{"compound": "Ta2O5 (tantalum oxide)", "space_group": "Cmmm, no. 65", "system": "initial space group P2/m", "method": "PBEsol", "V/N [Å³ per atom]": 14, "experiment": "Ta2O5 (Pmmm): volume = 12.73 Å³/atom (diffraction)"}
{"compound": "LiO4Br", "system": "sheet", "method": "PBEsol", "average distance from each atom to its closest neighbor [Å]": 1.703, "thickness between the outermost atoms [Å]": 1.903, "length of lattice vector a [Å]": 4.408, "⟨d⟩ from the Br site to its 4 NNs [Å]": 1.640}
{"compound": "MgZn2O3 (magnesium zinc oxide)", "space_group": "Cc, no. 9", "system": "-1.5% [001] uniaxial strain", "method": "optB88-vdW", "computed bandgap energy [eV]": 1.8, "experiment": "MgZn2O3 (alloy, P63mc): band gap = 3.99 eV (film, optical transmission)"}
{"compound": "TiSSe", "system": "sheet", "method": "PBEsol", "WF [eV]": 5.5}
{"compound": "gamma′-Fe4C", "system": "+3% biaxial strain parallel to (001), zero out-of-plane strain", "method": "PET-OMat-S (machine-learned potential)", "energy relative to the unstrained structure [meV per atom]": 23.38, "mean in-plane stress σ∥ (positive = tensile) [GPa]": 10.40}
{"compound": "CoPtNi2Al4", "space_group": "I4/mmm", "system": "-1.5% biaxial strain in the (001) plane, other dimensions held", "method": "revPBE", "density of states within about 0.2 eV of the Fermi energy [states/eV per atom]": 0.478, "electron spin polarization in an energy window around EF [%]": -21.37, "largest on-site spin moment [μB]": 0.831}
{"compound": "SnGe2SiO8", "space_group": "C2, no. 5", "system": "biaxial ε∥ = -3%, (100) plane", "method": "PBEsol", "V/N [Å³ per atom]": 15}
{"compound": "SnGe9Si2", "space_group": "P3m1", "system": "+1.2% biaxial strain in the (0001) plane", "method": "PBEsol", "V/N [Å³ per atom]": 24}
{"compound": "VSeTe", "space_group": "P-6m2, no. 187", "method": "SevenNet-l3i5 (machine-learned potential)", "remark": "doubtful: it includes the strain energy of another functional's geometry", "formation energy [eV atom⁻¹]": -0.5}
{"compound": "β-GaS", "method": "PBEsol+D3(BJ)", "remark": "without LO-TO splitting", "highest phonon wavenumber at q = 0 (without LO–TO splitting) [cm-1]": 379, "experiment": "highest zone-centre phonon = 359 cm⁻¹ (layered hexagonal, Raman spectroscopy)"}
{"compound": "GaAlN2", "space_group": "P3m1", "method": "PBEsol", "hole conductivity effective mass (directional harmonic mean) [m_e]": 0.651}
{"compound": "Sb2RuCoO6", "space_group": "P4mm, no. 99", "method": "rev-vdW-DF2", "V/N [Å³ per atom]": 13}
{"compound": "CsCl-type CoSi", "system": "biaxial ε∥ = +3.6%, (111) plane", "method": "PBEsol", "density of states within about 0.2 eV of the Fermi energy [states/eV per atom]": 0.868, "Fermi-surface average of vF [10⁵ m/s]": 2.439, "electron spin polarization in an energy window around EF [%]": -56.82, "largest on-site spin moment [μB]": 0.529, "energy relative to the unstrained structure [meV per atom]": 26.09, "mean in-plane stress σ∥ (positive = tensile) [GPa]": 10.96}
{"compound": "PdSi (palladium silicide)", "space_group": "P213, no. 198", "method": "MACE-MPA-0 (machine-learned potential)", "Hill-averaged shear modulus GH [GPa]": 23.27, "isotropic Young's modulus in the Voigt–Reuss–Hill (VRH) scheme [GPa]": 65.43, "C11 [GPa]": 139.3, "C12 [GPa]": 103.9, "C44 [GPa]": 27.95, "Poisson's ratio νH in the Hill approximation": 0.406}
{"compound": "monoclinic HfO2", "space_group": "P21/c", "system": "+0.8% uniaxial strain along [010]", "method": "r2SCAN", "average electron effective mass [m_e]": 1.39}
{"compound": "ZnTe (zinc telluride)", "space_group": "P63mc, no. 186", "method": "PET-OMat-S (machine-learned potential)", "V/N [Å³ per atom]": 30, "experiment": "ZnTe (F-43m): volume = 28.22 Å³/atom (diffraction)"}